Calculated properties

| compound | space group | case | experimental value | theory | remark | result |
|---|---|---|---|---|---|---|
| HgTlGe2O7 | Imma | - | - | DFT-r2SCAN | - | magnetic moment per atom 0.09 μB per atom |
| Zn2SiO4 | R-3 | neutral O vacancy, O-rich | - | DFT-r2SCAN | - | energy of formation 5.11 eV |
| Ti4Sr3K2O11F2 | I4/mmm | - | - | r²SCAN+rVV10 | - | magnetic moment per atom 0.00 μB per atom |
| WSr4O7 | P21 | - | - | DFT-HSE06 | - | formation energy per atom -2.74 eV atom⁻¹ |
| Ti2CdN | C2/m | - | - | DFT-r2SCAN | - | volume per atom 14.2 A^3/atom |
| Ba3Ge2Se2 | Amm2 | neutral Se vacancy, Se-rich limit | - | r²SCAN+rVV10 | - | energy of formation 4.13 eV |
| Bi3Sb2Te2(100) | C2/m | - | - | r²SCAN+rVV10 | - | specific surface energy 0.29 J/m² |
| Zn4O(BO3)2 | F4132 | - | - | DFT-r2SCAN | - | formation energy per atom -1.91 eV atom⁻¹ |
| Zr3N4(100) | Pnma | - | - | the study of adsorption in HSE06+D4 (starting from r²SCAN's structures) | - | CO adsorption energy (HSE06+D4) -1.86 eV |
| PbNb3 | P4/nmm | - | PbNb3 (Pm-3n): formation enthalpy -41.6 kJ/mol (high-temperature direct synthesis calorimetry) | DFT-r2SCAN | - | formation energy per atom 0.10 eV atom⁻¹ |
| AuCa2O2Cl(10-14) | R-3m | - | - | DFT-r2SCAN | - | specific surface energy 0.63 J/m² |
| Sn2LiKO2F6 | Pnma | - | - | DFT-HSE06 | - | formation energy per atom -2.47 eV atom⁻¹ |
| ReErHoB6 | Pbam | - | - | r²SCAN+rVV10 | - | formation energy per atom -0.76 eV atom⁻¹ |
| Cu8P2S5 | Cm | (010) surface | - | DFT-r2SCAN | perhaps lowered by a distortion | specific surface energy 0.38 J/m² |
| Re5W3Zr4 | Pm | - | - | DFT-r2SCAN | - | formation energy per atom -0.32 eV atom⁻¹ |
| Pd3Ge | Pnma | interstitial He atom | - | DFT-r2SCAN | - | change in total magnetization of the cell upon insertion of one He atom 0.00 μ_B |
| Ga3CsF8 | P4/nmm | - | - | r²SCAN+rVV10 | - | STH binding energy 1.59 eV; hole polaron level above the VBM 3.05 eV |
| PdIr4RhMn5 | I4mm | - | - | DFT-r2SCAN | - | magnetic moment per atom 0.00 μB per atom |
| Cd3S3HCl | P21/m | - | - | r²SCAN+rVV10 | - | magnetic moment per atom 0.00 μB per atom |
| AgCsTe | P213 | - | - | DFT-r2SCAN | - | shear modulus 5 GPa; Young modulus 15 GPa |
| Nb4Ba2O7 | P4/mmm | - | - | DFT-r2SCAN | - | bulk modulus K 157 GPa |
| B5C2N5 | Cm | - | - | an optimally tuned hybrid | - | calculated electronic band gap 3.20 eV |
| AgCa2Si3 | Fmmm | - | - | DFT-r2SCAN | - | energy relative to competing phases -78 meV/atom; density of states at the Fermi level 0.13 per eV per atom |
| BeS | Pc | (012) surface | - | DFT-r2SCAN | - | specific surface energy 0.64 J/m² |